Simulation summary

At the r2SCAN level, cubic Ru2AlSi (No. 225) shows a V/N of 13 Å³ per atom. According to HSE06, β-LiAsSe2 has a V/N of 23 Å³ per atom. Experimentally, it has a volume of 21.74 Å³/atom (100 K, diffraction). According to r2SCAN, Tb2Pd6P (Fm-3m) has a V/N of 18 Å³ per atom. According to r2SCAN, rhombohedral LiSnP (No. 160) has a V/N of 23 Å³ per atom. At the PBEsol level, NaCaP (Pnma) shows a V/N of 22 Å³ per atom. According to r2SCAN, cubic SrRhH3 (No. 221) has a V/N of 11 Å³ per atom. According to r2SCAN+D4, Hg2SbF7 (P2/m) has a V/N of 18 Å³ per atom. At the r2SCAN level, LiZr2GaAl4 (P4/mmm) shows a V/N of 17 Å³ per atom. According to r2SCAN, triclinic Bi8GaB23S48 (No. 1) has a V/N of 25 Å³ per atom. At the r2SCAN level, hexagonal Nb4AlGeC2 (No. 187) shows a V/N of 14 Å³ per atom. According to r2SCAN, tetragonal TiAl4 (No. 87) has a V/N of 16 Å³ per atom. At the r2SCAN level, tetragonal Na2BaZn (No. 99) shows a V/N of 36 Å³ per atom.